DFT results

We ran HSE06+D3 on S [Cmcm] (at 6 GPa) (remark: without LO-TO splitting) and found that its highest-frequency Γ mode without LO–TO splitting is 788 cm^-1. In the lab, S (Fddd) at ambient pressure shows a highest zone-centre phonon of 477 cm⁻¹ (the highest of the modes with A_g symmetry, below 20 K, by vibrational spectroscopy). We ran PET-MAD-S 1.6+D3(BJ) (machine-learned potential) on Ga3BSb4 [P-4m2] and found that its volume is 25 Å^3/atom.